DFT results

crystal; symmetry; case; theory; V/N [Å3/atom]; observed
CaAg₃Ga₂; Cmmm; -; HSE; 20.0; -
Li₃TaSe₂Te₂; Cmm2; +1.5% strain applied along the [010] axis; r²SCAN+D3(BJ); 31.8; -
Sr2Au3Ge; R-3m; +1.5% biaxial strain in the (0001) plane; GGA-PBEsol; 22.3; -
La₂YAlN; P4/mmm; -; LDA; 23.5; -
MgCd2SeTe2; Imm2; -; r²SCAN; 32.3; -
PbS; R3m; -; HSE; 32.1; PbS (Fm-3m): volume 25.86 Å³/atom (120 K, diffraction)
titanium trialuminide (TiAl₃); Pmmm; -; SCAN; 16.1; -
NbW2Mo9; Immm; -; r²SCAN+SOC; 15.9; -
WSi2C3; P3m1; -; GGA-PBEsol; 11.1; -
BaV2PdO8; P-3; +1% biaxial strain in the (11-20) plane; vdW-DF2; 15.5; -
molybdenum(VI) tetrachloride oxide (MoOCl₄); I4; -; HSE06+D3(BJ); 23.2; -
InAl₂AsSb₂; P3m1; -; PBE0; 28.9; -
Ga₂AlPAs₂; Cm; -; LDA; 21.4; -
BaCaZnAg; Amm2; -; r²SCAN+SOC; 31.6; -
SnSi₂Ge; Cm; -; GFN1-xTB (tight binding); 24.8; -
Cr₂MoFe; R-3m; -; GGA-PBEsol; 12.2; -
magnesium metaniobate (MgNb₂O₆); C2/m; -; r²SCAN; 12.4; MgNb2O6 (Pbcn): volume 11.31 Å³/atom (diffraction)
Al3BSb4; R3m; -; GGA-PBEsol; 26.3; -
In₄P₃As; Pmm2; -; HSE; 26.3; -
SrPdSi; P6₃/mmc; -; optPBE-vdW; 24.0; -
TaMn₃Ge₂C₂; P3m1; -; r²SCAN+rVV10; 11.9; -
Co₄HfNbSi₄; Cmmm; +0.8% strain applied along the [100] axis; MACE-MPA-0 (machine-learned potential); 13.1; -
V₃WSi₂; Fmm2; -; r²SCAN+SOC; 13.5; -
2H-carborundum; P6₃mc; -0.5% strain applied along the [11-20] axis; Tersoff (force field); 10.0; unstrained SiC (P63mc): volume 10.34 Å³/atom (diffraction)